1. orthorhombic Cs4GaAlBi4 [Pnma]: r2SCAN formation energy per atom -0.5 eV/atom
2. cubic PtBe4Zn [F-43m]: r2SCAN formation energy per atom -0.4 eV/atom
3. rhombohedral Li2WN2 [R3m]: r2SCAN formation energy per atom -0.8 eV/atom
4. tetragonal MgHg2ZnSe4 [I-42m]: r²SCAN+rVV10 formation energy per atom -0.7 eV/atom
5. Cd2ZnBe7Te10 [C2]: r²SCAN+rVV10 formation energy per atom -0.5 eV/atom
6. trigonal Pt(SO4)2 (platinum(IV) sulfate) [P-3]: optB86b-vdW formation energy per atom -1.0 eV/atom
7. rhombohedral aluminum carbide: r2SCAN formation energy per atom -0.2 eV/atom; vs experiment: formation enthalpy = -209 kJ/mol (298 K)
8. rhombohedral TlAgBi2SnS5 [R3m]: r²SCAN+rVV10 formation energy per atom -0.4 eV/atom
9. cubic PtInSb [F-43m]: r²SCAN+rVV10 formation energy per atom -0.4 eV/atom
10. Ta3N [R-3c]: r2SCAN formation energy per atom -0.7 eV/atom
11. hexagonal Zr2B2C [P6_3/mmc]: r2SCAN formation energy per atom -1.0 eV/atom
12. AlB2-type CaGa2 [P6/mmm]: r2SCAN formation energy per atom -0.6 eV/atom; vs experiment: CaGa2 (P63/mmc): formation enthalpy = -116 kJ/mol, or -0.402 eV per atom (give or take 0.05, at 298 K, by liquid-gallium solution calorimetry)
13. rhombohedral PbGeTeSe [R3m]: r²SCAN+rVV10 formation energy per atom -0.3 eV/atom
14. cubic cesium potassium antimonide: r²SCAN+rVV10 formation energy per atom -0.6 eV/atom
15. rhombohedral Zr7N6H2 [R-3m]: r2SCAN formation energy per atom -1.7 eV/atom
16. tetragonal Ta9MnFe10Sb10 [P-4m2]: r2SCAN formation energy per atom -0.2 eV/atom